Calculations on Br substituting for S (next to 3 V) in WVS4 [P-6m2] (6.25% Br) with vdW-DF-C09 yield a DOS near EF (about ±0.4 eV) of 0.311 states/eV per atom, a net μ_spin per cell of 0.001 μ_B and a max. atomic spin moment ms of 0.001 μ_B.
Calculations on a neutral sulfur monovacancy in ZrSiS [P4/nmm] (24-atom simulation cell, with respect to the elemental phases) with r²SCAN yield an energy of formation of 3.79 eV.
Calculations on a (11-20)-oriented Ga2O3 surface [R-3] (10.2 Å thick film) with MACE-MPA-0 (machine-learned potential) yield an E_surf of 0.87 J/m^2.
With RPBE, we obtain for a (0 0 1)-oriented Ir2Al9 surface [P2_1/c] (4.4 Å thick film) a vacuum work function of 4.30 eV.
Calculations on a 2D form of CuCl [P4_2/ncm] (1-layer slab) with LDA yield an ionization potential (IP) of 6.12 eV.
With GGA-PBEsol, we obtain for a neutral O interstitial in VIr3 [Pm-3m] (32-atom cell) a DOS near EF (about ±0.4 eV) of 0.662 states/eV per atom.
Calculations on BaTaSbO6 [P312] with GGA-PBEsol yield a bulk modulus of 92 GPa.
With GGA-PBEsol, we obtain for a neutral tantalum monovacancy (3-fold site) in ordered Ta0.5Nb0.5N [Cm] (24 atoms/cell) a DOS near EF (about ±0.4 eV) of 0.263 states/eV per atom.
With GGA-PBEsol, we obtain for MgCo3O4 [C2/m] (remark: not the ground state) a DOS near EF (about ±0.2 eV) of 0.717 states/eV per atom, a spin polarization near EF of -97.84 % and a max. atomic spin moment ms of 2.490 μ_B.
With SevenNet-0 (machine-learned potential), we obtain for ordered Cd0.2Mg0.2Zn0.6O [Cm] a volume per atom of 13.2 Å³ per atom.
Calculations on Hf3ZrAl4N8 [P-3m1] with GGA-PBEsol (remark: doubtful: it includes the strain energy of another functional's geometry) yield an E_mix (ref. ZrAlN2 and HfAlN2, both P-3m1) of -1.210 meV per atom.
With r²SCAN+rVV10, we obtain for Zn4TiSiO8 [F-43m] a formation energy from the elements of -2.28 eV/atom.
Calculations on BaSrZrRuO6 [Cm] with r²SCAN yield a calculated VBM–CBM gap of 0.36 eV.
Calculations on a (0 1 0)-oriented TiGeSi surface [Fdd2] (6.5 Å thick film) with GGA-PBE yield a vacuum work function of 3.88 eV.
With RPBE, we obtain for LiAlSe2 [I-42d] a calculated VBM–CBM gap of 2.98 eV. When LiAlSe2 (Pna21) is measured, the band gap is 3.6 eV (powder, optical band gap).
Calculations on AuInSb [Amm2] with GGA-PBEsol yield a formation energy from the elements of -0.10 eV/atom.